Calculated properties

With DFT (PBEsol), we obtain for IrLi₂O₃ in #12 (ε_[001] = +2%, uniaxial) a largest local spin magnetic moment μ_spin of 0.547 Bohr magnetons, a strain energy per atom of 0.552 meV per atom and a uniaxial stress (+ tensile, − compressive) of 0.802 GPa. In the lab, IrLi2O3 (Fddd) shows an ordered moment of 0.47 μB (for Ir, for a moment that rotates on an ellipse, at 5.6 K, by neutron diffraction, on a powder).

Calculations on AgFeO₂ in #63 with r2SCAN meta-GGA yield a largest local spin magnetic moment μ_spin of 3.886 Bohr magnetons.

Calculations on SrNiPO5 in C2 with r2SCAN meta-GGA yield a largest local spin magnetic moment μ_spin of 1.840 Bohr magnetons.

With DFT (PBE), we obtain for dwornikite (H₂NiO₅S) (ε_[001] = +1%, uniaxial) a largest local spin magnetic moment μ_spin of 1.638 Bohr magnetons, a strain energy per atom of 0.187 meV per atom and a uniaxial stress (+ tensile, − compressive) of 0.898 GPa.

With r2SCAN meta-GGA, we obtain for Co₃Mg₂O₅ in #44 a largest local spin magnetic moment μ_spin of 2.727 Bohr magnetons.

With DFT (PBE), we obtain for Cd₂MnS₃ in #119 a largest local spin magnetic moment μ_spin of 4.464 Bohr magnetons.

With PBE+U, we obtain for HgFeGe2O6 in C222 a largest local spin magnetic moment μ_spin of 3.710 Bohr magnetons.

Calculations on Cu₃F₁₂Rb₄V in #139 with PBE+U yield a largest local spin magnetic moment μ_spin of 1.910 Bohr magnetons.